Computed values

formula & space group & system & method & average volume per atom [Å³ per atom] & experimental value \\
\hline
NaBC₅ & Pm, No. 6 & - & r²SCAN & 11 & - \\
Fe₂Ge₂O₇ & C2/m, No. 12 & - & HSE06 & 12 & - \\
mercury indium sulfide thiospinel & - & - & r²SCAN+rVV10 & 23 & volume 22.57 Å³/atom (diffraction) \\
trirutile Ta₂VO₆ & - & - & HSE06 & 12 & volume 11.05 Å³/atom (diffraction) \\
strontium bromide (SrBr₂) & Pnma, No. 62 & - & r²SCAN+rVV10 & 37 & volume 37.65 Å³/atom (diffraction) \\
Hf3Zr2Ge3 & Cmcm & - & r²SCAN & 19 & - \\
titanium trichloride (TiCl₃) & Pmmn, No. 59 & no spin & r²SCAN+rVV10 & 24 & TiCl3 (R-3): volume 24.04 Å³/atom (diffraction) \\
Cs₇Fe₂F₁₁ & Cmmm, No. 65 & - & r²SCAN+U & 22 & - \\